Simulation summary

Si2GeO6 [C222], at 5 GPa by PBEsol → atomic volume 14.1 A^3/atom
In2O3 [Pnma] by PBE → crystallographic density D_x 7.393 g/cm³, avg. NN distance r_NN 2.196 angstrom, lattice parameter a 7.712 angstrom, cell length b 3.127 angstrom, c 10.34 angstrom, mean In-site bond distance (CN = 7) 2.330 angstrom; vs experiment: In2O3 (Ia-3): density 7.2 g/cm³
rutile tin dioxide [P42/mnm], started as Pnnm by rigid-ion Morse (force field) → modulus of rigidity (Hill average) 116.7 GPa, E_Hill 296.2 GPa, stiffness matrix element C11 302.2 GPa, stiffness matrix element C12 188.1 GPa, stiffness matrix element C13 131.4 GPa, stiffness matrix element C33 421.6 GPa; vs experiment: shear modulus 98 GPa (polycrystal, 293 K), Young's modulus 263 GPa (298 K), C11 261.7 GPa (cassiterite (rutile structure), 298 K), C12 177.2 GPa (single crystal), C13 155.5 GPa (cassiterite (rutile structure), 298 K), C33 449.6 GPa (cassiterite (rutile structure), 298 K)
SnGe4STe4 [R3m], +1.5% biaxial strain in the (11-20) plane by rev-vdW-DF2 → lattice parameter a 4.231 angstrom, c 54.18 angstrom, crystallographic density D_x 5.707 g/cm³, avg. NN distance r_NN 2.828 angstrom, shortest center-to-vertex distance in the S coordination polyhedron 2.746 angstrom, maximum distance from S to its first-shell neighbors 3.149 angstrom
W3ReS8 [P-6m2] by GFN1-xTB (tight binding) (remark: doubtful: it relaxed to a cell whose proportions differ from the given one's by over 8%) → atomic volume 17.2 A^3/atom
HfMoCO [P3m1] by PBE → density of states N(E) averaged over approximately E_F ± 0.2 eV 0.386 states/eV per atom, average v_F 2.396 10⁵ m/s
GaB2N2As [Cm], +1.2% biaxial strain in the (001) plane by LDA → effective mass of electrons 0.35 m_0
ordered Hf0.5Ti0.5S2 [P21/m] by PBEsol → modulus of rigidity (Hill average) 40.35 GPa, E_Hill 104.2 GPa, Hill-averaged Poisson ratio 0.291, longitudinal acoustic velocity (polycrystalline average) 5.030 km s⁻¹, transverse acoustic velocity v_T in polycrystalline form 2.729 km s⁻¹
yttrium monosulfide [Fm-3m], on the lattice of ScS by PBE → calculated band gap 0.00 eV; vs experiment: unstrained YS (Fm-3m): band gap 0 eV (a metal, no gap)
Li4GeO4 [P-1], -2% biaxial strain in the (001) plane by PBEsol → maximum distance from Ge to its first-shell neighbors 1.780 angstrom, ε_zz (z normal to the (001) plane) 1.288 %
Co3BN3 [P4/mmm] by rVV10 (remark: not the ground state; doubtful) → ΔE_f 0.26 eV per atom
CoNiSi2 [Pmm2] by PBEsol → lattice parameter a 2.866 angstrom, cell length b 3.290 angstrom, c 4.705 angstrom, crystallographic density D_x 6.504 g/cm³, avg. NN distance r_NN 2.337 angstrom, shortest center-to-vertex distance in the Co coordination polyhedron 2.335 angstrom
fluorite-type CoSi2 [Fm-3m] by LDA+SOC → density of states N(E) averaged over approximately E_F ± 0.2 eV 0.341 states/eV per atom, average v_F 7.509 10⁵ m/s
VSi [Amm2] by r2SCAN → ΔE_f -0.34 eV per atom
Ga3Li [Pm-3m], -1.6% biaxial strain in the (111) plane by PET-OMAD-S (machine-learned potential) (remark: without LO-TO splitting) → highest Γ-point phonon frequency 326 cm^-1
alpha-aluminum oxide, at 3 GPa by PBEsol → softest optical mode frequency at q = 0 (negative if unstable) 306.8 cm^-1, one-third of the trace of the high-frequency dielectric tensor 3.252; vs experiment: Al2O3 (R-3c) at ambient pressure: electronic permittivity 3.1 (single crystal, 300 K)
barium oxide [P4/nmm], on the lattice of PbO by PBE+D3(BJ) → stiffness matrix element C44 21.33 GPa
Pb6Zn2S3Se5 [Pm] by r2SCAN → atomic volume 27.5 A^3/atom
CdHgSTe [P3m1] by PET-OMat-S (machine-learned potential) → modulus of rigidity (Hill average) 8.10 GPa, E_Hill 22.73 GPa, stiffness matrix element C11 52.77 GPa, stiffness matrix element C12 33.67 GPa, stiffness matrix element C13 27.39 GPa, stiffness matrix element C33 71.27 GPa
cubic perovskite cesium zinc trifluoride by LDA (remark: without LO-TO splitting) → highest Γ-point phonon frequency 333 cm^-1
tungsten disulfide, two-dimensional crystal, +1.2% biaxial strain in its plane by PBEsol → energy difference ΔE with respect to the unstrained lattice 4.189 meV per atom, mean normal membrane stress (tension positive) 2.144 N/m
KNaMnF6 [P321] by PBE+U → net magnetic moment μ 0.33 μ_B/atom
HgBiO2 [P4mm], at 4 GPa by PBE → atomic volume 17.3 A^3/atom
monoclinic hafnia, +2% biaxial strain in the (001) plane by PBE (remark: doubtful) → hole effective mass (harmonic mean over directions) 2.286 m_0, energy difference ΔE with respect to the unstrained lattice 11.05 meV per atom
CuSbF2Br2 [Pmn21] by PET-MAD-S 1.6+D3(BJ) (machine-learned potential) → atomic volume 19.2 A^3/atom
ordered Si0.5Ge0.5 [I-4m2] by GW (G₀W₀@PBE) → calculated smallest direct gap 1.046 eV
ordered MoS1.5Se0.5, two-dimensional crystal, +1% biaxial strain in its plane by PBE → hole effective mass (harmonic mean over directions) 2.695 m_0, energy difference ΔE with respect to the unstrained lattice 2.517 meV per atom, mean normal membrane stress (tension positive) 1.493 N/m
ordered W0.5Mo0.5Te2, two-dimensional crystal, +0.5% biaxial strain in its plane by Stillinger-Weber (force field) → energy difference ΔE with respect to the unstrained lattice 0.571 meV per atom, mean normal membrane stress (tension positive) 0.503 N/m
IrCu5 [R-3m], at 1.5 GPa by MACE-MPA-0 (machine-learned potential) → atomic volume 13.4 A^3/atom
NaLiH2 [P4/mmm], +2% biaxial strain in the (001) plane by PBEsol → lattice parameter a 3.220 angstrom, c 4.411 angstrom, crystallographic density D_x 1.160 g/cm³, avg. NN distance r_NN 2.206 angstrom, shortest center-to-vertex distance in the H coordination polyhedron 2.206 angstrom, maximum distance from H to its first-shell neighbors 2.277 angstrom
Ag2YInSe4 [I-4] by SevenNet-l3i5 (machine-learned potential) → ΔE_f -0.75 eV per atom
GaInAsSb [Pmm2], +6.75% shear strain between [100] and [010] by r2SCANh → calculated band gap 0.41 eV